Simulation summary

At the HSE12 level, ordered Sc0.2Ga0.4Al0.4N (R3m) (-1% equibiaxial strain in (0001)) shows an average volume per atom of 11 Å3/atom. According to GGA-PBEsol, MoRuGe (P-6m2) has an average volume per atom of 14 Å3/atom. At the GFN1-xTB (tight binding) level, GeSi2 (Imma) shows an average volume per atom of 23 Å3/atom. At the r²SCAN level, AgAsF4 (P4/mmm) shows an average volume per atom of 13 Å3/atom. At the HSE level, Ti5Pb (Cmmm) shows an average volume per atom of 18 Å3/atom. At the PET-OMat-S (machine-learned potential) level, Al5InAs6 (P-31m) (-1% [1-100] uniaxial strain) shows an average volume per atom of 20 Å3/atom. According to r²SCAN, Na2PdF6 (P-3m1) (under 5 GPa) has an average volume per atom of 11 Å3/atom. At the PET-MAD-S 1.6 (machine-learned potential) level, strontium orthogermanate (I4/mmm) shows an average volume per atom of 13 Å3/atom. According to BEEF-vdW, Hf2GeAs3 (P-4m2) has an average volume per atom of 19 Å3/atom. At the HSE level, In3AlSb4 (Amm2) shows an average volume per atom of 34 Å3/atom. At the optB86b-vdW level, ordered Au2Sn0.5Si0.5S3 (Cm) (remark: doubtful: it relaxed to a cell whose proportions differ from the given one's by over 8%) shows an average volume per atom of 24 Å3/atom. Experimentally, unstrained Ga2O3 (C2/m) has a volume of 10.44 Å³/atom (273 K, diffraction). According to optB88-vdW, gallium sesquioxide (R3m) (-1% equibiaxial strain in (0001)) has an average volume per atom of 11 Å3/atom. According to r2SCAN+SOC, Al5Y (P4/mmm) has an average volume per atom of 19 Å3/atom. As measured, unstrained ZnAl2O4 (Fd-3m) has a volume of 9.44 Å³/atom (diffraction). At the WC level, zinc aluminate spinel (Fd-3m) (-0.75% [110] uniaxial strain) shows an average volume per atom of 10 Å3/atom. At the AM05 level, K2BeGeCl6 (R3) shows an average volume per atom of 33 Å3/atom. At the vdW-DF-C09 level, ZnCuO2 (P4/mmm) shows an average volume per atom of 9 Å3/atom.